Simulation summary

formula	space group	theory	remark	bulk modulus [GPa]	lab value
CuCaSrN	Cmcm	DFT-r2SCAN	-	48	-
AlGaSrS4	P4/nbm	PET-OMat-S (machine-learned potential)	-	34	-
RuCoNiSi2	Pmma	MACE-MPA-0 (machine-learned potential)	-	216	-
W3TaS2Se6	P-6m2	optB88-vdW	-	50	-
RhBa2	P-3m1	DFT-PBEsol	-	12	-
Hf8B5C3	I4/mmm	MACE-MPA-0 (machine-learned potential)	-	194	-
Ni3Fe2Mn5	P4/mmm	SevenNet-l3i5 (machine-learned potential)	-	179	-
BaBe2ZnB2O6F2	P-3	DFT-PBEsol	-	105	-
Cu6Ni6Ag2Co	Fmm2	MACE-MPA-0 (machine-learned potential)	-	147	-
Pd3NiGe8	C2	PET-OMat-S (machine-learned potential)	-	107	-
Ru7Mo	P-6m2	PET-MAD-S 1.6 (machine-learned potential)	-	248	-
MgSc2GeO6	R3	MACE-MPA-0 (machine-learned potential)	-	154	-
Ta2YLaO8	C2	DFT-PBEsol	-	154	-
CuInTe2	Pmn21	PET-OMat-S+D3(BJ) (machine-learned potential)	-	47	CuInTe2 (I-42d): bulk modulus = 36 GPa
Fe2SiGe	P4/mmm	DFT-r2SCAN	-	238	-
Cs4Mg2Cd2Sb3As	Fmm2	DFT-r2SCAN	-	19	-
Re3MnSr4Si4	I-42m	DFT-PBEsol	not the ground state	33	-
CaNbIr2Al	I-4m2	SevenNet-0 (machine-learned potential)	-	130	-
Fe3CoNi	R3m	DFT-PBEsol	not the ground state	142	-
In2TlRbI2Cl2	P2/m	DFT-r2SCAN	-	16	-
V3NbO10	Pm	HISS	-	85	-
LaCmCl6	P-6	DFT-r2SCAN	-	39	-
Ca3PClI2	P4/mmm	PET-OMAD-S (machine-learned potential)	-	37	-
Ti2CuAl3	P63/mmc	EAM (force field)	doubtful: it relaxed to a cell whose proportions differ from the given one's by over 8%	71	-